First-principles data

tantalum platinum nitride (Ta3PtN) (space group Pm-3m) by HSE06 hybrid DFT => calculated band gap 0.0 eV
calcium copper silicide (CaCuSi3) (space group I4mm), on the lattice of CaPtSi3 by HSE06 hybrid DFT => calculated band gap 0.0 eV
BiTeF (space group P3m1) by r2SCAN0 => calculated band gap 2.4 eV
FeSi (space group Pm-3m), +2% biaxial strain in the (110) plane, other dimensions held by DFT (PBEsol) => calculated band gap 0.0 eV [experiment: unstrained FeSi (B20 cubic chiral, P213): band gap = 0.06 eV (single crystal, electrical resistivity)]
Zr2Pt2GePb (space group R3m) by HSE06 hybrid DFT => calculated band gap 1.2 eV
intermetallic SrCa3Li2 (space group P4mm) by HSE06 hybrid DFT => calculated band gap 0.0 eV
NbSe2H (space group R3m) by DD-r2SCANH => calculated band gap 2.1 eV
SrLa2TiO6 (space group R-3), on the lattice of CaLa2TiO6 by r2SCANh => calculated band gap 4.7 eV
Pb3HgSe2Te2 (space group P3m1) by PBEsol+SOC => calculated band gap 0.2 eV
hexagonal Sb2Te (space group P-3m1), +1.6% uniaxial strain along [1-100], other dimensions held by vdW-DF => calculated band gap 0.0 eV
NaSbTe2 (space group R-3m) by M06-SX => calculated band gap 1.3 eV [experiment: NaSbTe2 (alloy, Fm-3m): band gap = 0.47 eV]
MgIr2Ga (space group P4/mmm), +1.5% biaxial strain in the (100) plane, other dimensions held by r2SCAN meta-GGA => calculated band gap 0.0 eV
Ga2AlTe3 (space group C2/m), -2.4% uniaxial strain along [010] by HSE06+D3(BJ) => calculated band gap 2.0 eV
Zn6S2TeSe3 (space group P1), +1.5% uniaxial strain along [001] by HSE06 hybrid DFT => calculated band gap 2.4 eV
lanthanum tantalum niobium selenide (La2TaNbSe8) (space group C2), on the lattice of Lu2TaNbSe8 by HSE06 hybrid DFT => calculated band gap 0.5 eV
LuTaN2O (space group Ima2), on the lattice of LaTaN2O by r2SCAN meta-GGA => calculated band gap 2.1 eV
D03 Fe3Ga, at 6 GPa by WC => calculated band gap 0.0 eV
MgHfO3 (magnesium hafnate) (space group R-3) by WC => calculated band gap 5.0 eV
Sr4TeS3 (space group Pm-3m) by HSE06 hybrid DFT => calculated band gap 3.1 eV
Ag5In (space group P4/mmm) by HSE06 hybrid DFT => calculated band gap 0.0 eV
Ba2CuAgGe6 (space group Amm2) by DFT-LDA => calculated band gap 0.0 eV
copper cadmium lead sulfide (Cu2CdPbS4) (space group I-42m), on the lattice of Cu2CdGeS4 by MS0 => calculated band gap 0.0 eV
InAl5As3P3 (space group P3m1), -3% biaxial strain in the (0001) plane by TASK => calculated band gap 1.0 eV
LaAg2GeSi (space group I4mm), +1.2% biaxial strain in the (001) plane by r2SCAN-L => calculated band gap 0.0 eV